First-principles data

| compound | space group | case | functional | remark | result | observed |
|---|---|---|---|---|---|---|
| cotunnite-type BaH2 | - | (100) face, slab thickness = 16.6 Å | r2SCAN meta-GGA | - | surface energy 0.43 J/m2 | - |
| Zr2GeSiO8 | I-4, tetragonal | point defect Y_Zr (site 1 of 2), substituted fraction x = 1/4 | GGA-PBEsol | - | lattice constant a 4.838 Å; lattice constant c 10.65 Å; mean distance from the doped site to its 8 nearest neighbours 2.301 Å; change in volume per atom 2.834 % | - |
| ZnCd3Te4 | P-43m, cubic | neutral point defect V_Te, calculated in a cell of 32 atoms | r2SCAN meta-GGA | - | calculated widest gap near the Fermi level 1.605 eV; calculated gap between filled and empty levels 1.605 eV | - |
| W3Ta2Ge5Si5 | Cm, monoclinic | - | r2SCAN meta-GGA | - | density of states within about 0.4 eV of the Fermi level 0.223 states/eV per atom | - |
| MoTaSe3Te | P3m1, trigonal | - | GGA-PBE | doubtful: it includes the strain energy of another functional's geometry | formation energy -0.59 eV/atom | - |
| monoclinic TaInO4 | - | (001) face, slab thickness = 10.4 Å | r2SCAN meta-GGA | - | mean distance to the nearest neighbour 1.937 Å; distance between the film's outermost nuclei 9.470 Å; shortest distance between two atoms 1.818 Å | - |
| GaInP2 | Pmn21, orthorhombic | (110) face, slab thickness = 3.6 Å | PBE0@PBE | - | calculated smallest direct gap 1.551 eV | bulk Ga0.5In0.5P (alloy, F-43m): band gap = 1.9 eV (298 K, direct, random alloy (disordered Ga/In)) |
| Cu2GeSe3 | Cc, monoclinic | (010) face, slab thickness = 17.9 Å | MACE-MPA-0+D3(BJ) (machine-learned potential) | - | surface energy 0.64 J/m2 | - |
| Ge2SSe | P21/m | sheet, 3 layers | rev-vdW-DF2 | - | cleavage energy 0.51 J/m2 | - |
| PdTiSi2 | Pmn21, orthorhombic | neutral point defect Ti_Si (next to 4 Pd, 4 Si and 3 Ti), calculated in a cell of 32 atoms | r2SCAN meta-GGA | - | density of states within about 0.4 eV of the Fermi level 0.445 states/eV per atom | - |
| Al2CoRu | P21, monoclinic | (001) face, slab thickness = 9.3 Å | MACE-MPA-0 (machine-learned potential) | - | surface energy 1.91 J/m2 | - |
| B20 FeSi | - | (001) face, slab thickness = 6.6 Å | LAK | doubtful | calculated band gap 0.00 eV | bulk FeSi (ε, B20, P213): band gap = 0.06 eV |
| AlScN2 | C2/m, monoclinic | - | GW (G0W0@PBE) | - | calculated band gap 1.98 eV | - |
| MoSnO5 | P21/m, monoclinic | two-dimensional structure, 1 monolayer | HSE06@PBE | - | calculated smallest direct gap 4.741 eV | - |
| AlTi4C2Sb | P-6m2, hexagonal | point defect Ge_Al, substituted fraction x = 1/4 | GGA-PBE | - | density of states within about 0.4 eV of the Fermi level 0.499 states/eV per atom | - |
| Ga4TiHf | I-4m2, tetragonal | - | GGA-PBEsol | - | lattice constant a 3.949 Å; lattice constant c 24.68 Å | - |
| AlGa2N3 | P3m1, trigonal | (11-20) face, slab thickness = 4.7 Å | PBE0@PBE | - | calculated smallest direct gap 3.384 eV | AlGa2N3 (alloy, P63mc): band gap = 4.09 eV (film, photoluminescence peak) |
| Ru2WZr3Si3 | Amm2, orthorhombic | (010) face, slab thickness = 11.8 Å | GGA-PBEsol | - | surface energy 2.74 J/m2 | - |
| 1T-SnS2 | - | point defect N_S, +1.6% biaxial strain in the (0001) plane, 1/18 doping | DFT-LDA | - | net spin moment of the cell 0.919 μB; largest spin moment on one atom 0.450 μB | - |
| PtSe2 | - | point defect Bi_Pt in a sheet, 8.33% Bi-doped | GGA-PBE | - | density of states within about 0.4 eV of the Fermi level 0.094 states/eV per atom | - |
| Ga3Al4P7 | R3m | neutral Ga-on-Al antisite (site 2 of 4), 42-atom cell | GGA-PBEsol | - | mean outward shift of the defect site's first shell of neighbours -0.005 Å; largest shift of a host atom 0.005 Å | - |
| Sr3P4 | Fdd2 | (010) surface, 4.3 Å film | r2SCAN meta-GGA | - | electron affinity 1.67 eV | - |
| CuAu-I AlInAs2 | - | neutral point defect V_Al, 32-atom supercell at -2.4% equibiaxial strain parallel to (001), pure elements as reservoirs | DFT-LDA | doubtful: it includes the strain energy of another functional's geometry | formation energy 3.84 eV | - |
| MoSeTe | P-3m1, trigonal | two-dimensional structure, thickness of 2 layers | HSE06@PBE | - | calculated smallest direct gap 1.927 eV | - |
| B1 LaTe | - | (110) face, slab thickness = 9.0 Å | DFT-LDA | doubtful: it includes the strain energy of another functional's geometry | surface energy 0.86 J/m2 | - |
| NiPt5Si3 | Amm2, orthorhombic | (010) face, slab thickness = 22.5 Å | PET-OMat-S (machine-learned potential) | - | surface energy 1.37 J/m2 | - |
| Mn2SrP2 | P-3m1, trigonal | (11-20) face, slab thickness = 5.7 Å | r2SCAN meta-GGA | doubtful: it includes the strain energy of another functional's geometry | surface energy 0.89 J/m2 | - |
| theta-Al2O3 | C2/m | N substituting for O (site 2 of 3), 1 in 18 | PBE+D3(BJ) | - | net spin moment of the cell 1 μB; largest spin moment on one atom 0.552 μB | - |
| h-ZrRuP | P-62m | As substituting for P (next to 3 Ru and 6 Zr), 16.7% As | GGA-PBE | - | density of states within about 0.4 eV of the Fermi level 0.544 states/eV per atom | - |
| W3O8 | Cmmm, orthorhombic | - | r2SCAN meta-GGA | - | calculated band gap 0.00 eV | - |
| HfZrTiN3 | Imm2 | - | r2SCAN meta-GGA | - | density of states within about 0.2 eV of the Fermi level 0.381 states/eV per atom | - |
| InScN2 | C2/m, monoclinic | (010) face, slab thickness = 4.9 Å | GGA-PBE | - | work function 4.09 eV | - |